When CaGe2 (calcium germanide) [No. 164] is calculated with PET-OMAD-S (machine-learned potential), the volume is 22.5 Å3/atom.
We ran PBE on W2PdB2 (tungsten palladium boride) [No. 71] and found that its volume is 11.5 Å3/atom.
We ran LDA on AlBN2 [Cm] and found that its volume is 7.9 Å3/atom.
We ran PET-OMAD-S (machine-learned potential) on body-centered cubic Ta (at 8 GPa) and found that its volume is 16.9 Å3/atom. Experiment gives Ta (Im-3m) at ambient pressure a volume of 18.06 Å³/atom (diffraction).
We ran PBEsol on Y2BiAs (yttrium bismuth arsenide) [No. 123] and found that its volume is 27.1 Å3/atom.
We ran rSCAN on AlBPSb [No. 156] and found that its volume is 19.4 Å3/atom.
When Hf2CN [No. 164] is calculated with PBE, the volume is 12.2 Å3/atom.
We ran LDA on ScAlN2 (scandium aluminum nitride) [No. 115] (+2% biaxial strain in the (001) plane) and found that its volume is 12.1 Å3/atom.
When cubic SrF2 [No. 225] is calculated with r²SCAN, the volume is 16.1 Å3/atom. When SrF2 (Fm-3m) is measured, the volume is 15.54 Å³/atom (diffraction).
We ran PBEsol on BeTe [F-43m] (+1.6% biaxial strain in the (001) plane) and found that its volume is 22.5 Å3/atom.
When NbO (niobium oxide) [No. 221] (at 6 GPa) is calculated with PBEsol, the volume is 12.0 Å3/atom. Experiment gives NbO (Pm-3m) at ambient pressure a volume of 12.44 Å³/atom (diffraction).
We ran rVV10 on half-Heusler TiCoSb (+2.4% biaxial strain in the (001) plane) and found that its volume is 17.9 Å3/atom.
When In2PAs [P-4m2] is calculated with LDA, the volume is 25.9 Å3/atom.
When fluorite-type HgF2 is calculated with PBEsol, the volume is 14.2 Å3/atom. Experimentally, it has a volume of 14.17 Å³/atom (diffraction).
We ran PBEsol on TiAlN2 (titanium aluminum nitride) [No. 115] and found that its volume is 11.3 Å3/atom.
When Nb2WCN2 [No. 187] is calculated with MACE-MPA-0 (machine-learned potential), the volume is 10.7 Å3/atom.
When Pd2In3 [P-3m1] is calculated with r²SCAN, the volume is 20.0 Å3/atom.
We ran PBE on rock-salt SrS and found that its volume is 27.9 Å3/atom. As measured, it has a volume of 27.27 Å³/atom (diffraction).
When AlB3N4 [P-4m2] (-2.25% biaxial strain in the (100) plane) is calculated with MACE-MPA-0 (machine-learned potential), the volume is 6.8 Å3/atom.
We ran MACE-MPA-0 (machine-learned potential) on intermetallic TiAgGa2 [No. 156] and found that its volume is 17.1 Å3/atom.
We ran PET-OMAD-S (machine-learned potential) on rock-salt NbC (-1.2% uniaxial strain along [110]) and found that its volume is 11.0 Å3/atom. In experiments on unstrained NbC (Fm-3m), the volume is 11.16 Å³/atom (diffraction).
We ran r²SCAN on rock-salt LaSb and found that its volume is 35.3 Å3/atom. Experimentally, it has a volume of 34.35 Å³/atom (diffraction).
We ran PBEsol on inverse perovskite LiBaF3 and found that its volume is 12.4 Å3/atom.
When wurtzite CdS [P63mc] (+1% biaxial strain in the (0001) plane) is calculated with Stillinger-Weber (force field), the volume is 25.2 Å3/atom. Experiment gives unstrained CdS (P63mc) a volume of 25.12 Å³/atom (diffraction).
We ran LDA on BN [No. 42] and found that its volume is 8.7 Å3/atom. When BN (F-43m) is measured, the volume is 5.91 Å³/atom (diffraction).
When intermetallic Ti2AgAl [No. 156] is calculated with PBEsol, the volume is 16.4 Å3/atom.
When HfZrC2 (hafnium zirconium carbide) [No. 166] is calculated with SevenNet-0 (machine-learned potential), the volume is 12.9 Å3/atom.
We ran r²SCAN on intermetallic IrCu [No. 123] and found that its volume is 13.0 Å3/atom.
When AlBP2 [P-4m2] is calculated with PBEsol, the volume is 15.7 Å3/atom.
We ran RPBE on Pt2Si [I4/mmm] (at 1.5 GPa) and found that its volume is 15.9 Å3/atom. In experiments on Pt2Si (I4/mmm) at ambient pressure, the volume is 15.49 Å³/atom (diffraction).
When intermetallic TiMo [No. 221] is calculated with r²SCAN, the volume is 15.7 Å3/atom.
When L12 Pt3Sn [Pm-3m] (-1% biaxial strain in the (001) plane) is calculated with r2SCAN+SOC, the volume is 16.2 Å3/atom. Measurements on unstrained Pt3Sn (Pm-3m) find a volume of 16.00 Å³/atom (diffraction).